Computed values

## double perovskite Ca$_{2}$AlNbO$_{6}$
PBE0 results
cell volume per atom: 11.0 A^3/atom

## chalcopyrite MgSiP2 in I-42d
OFR2 results
lattice parameter a: 5.697 Å
c lattice constant: 10.178 Å
observed: a = 5.721 Å

## zinc gallate spinel
PBE0 results
heat of formation: -1.90 eV/atom

## rhombohedral thallium bismuth sulfide in R$\bar{3}$m, rhombohedral, structure from r2SCAN with the rVV10 vdW correction
G₀W₀@r2SCAN results
calculated energy band gap: 0.93 eV
observed: band gap 0.4 eV

## scheelite calcium tungstate
RPBE results
lattice parameter a: 5.387 Å
c lattice constant: 11.783 Å
observed: a = 5.25, c = 11.4 Å (scheelite)

## chalcopyrite lithium gallium telluride in I$\bar{4}$2d, tetragonal
optB86b-vdW results
cell volume per atom: 29.9 A^3/atom

## cubic lithium oxide in Fm$\bar{3}$m, cubic
PET-OMat (a learned potential that was trained on PBE), at its own relaxed structure and not DFT's results
cell volume per atom: 8.3 A^3/atom
observed: volume 8.23 Å³/atom (diffraction)

## monoclinic chromium(III) chloride
PBE+D3 results
remark: D3 may have made this false
magnetic moment per atom: 0.75 μ_B/atom
observed: CrCl3 (R-3): saturation moment per atom 0.72 μB (in a saturating field, magnetometry)

## LBO (lithium triborate) in Pna2$_{1}$, orthorhombic
GGA-PBE results
calculated E$_{g}$^dir: 6.38 eV
observed: band gap 7.75 eV (298 K, direct)

## ottemannite tin sesquisulfide in Pnma, orthorhombic
r2SCAN+D4 results
calculated E$_{g}$^dir: 1.02 eV

## tetragonal zinc phosphide
r2SCAN meta-GGA results
cell volume per atom: 18.3 A^3/atom
observed: volume 18.59 Å³/atom (diffraction)

## monoclinic samarium niobate
r2SCAN meta-GGA results
remark: of the electrons alone, at long wavelengths
refraction index: 2.11
birefringence: 0.109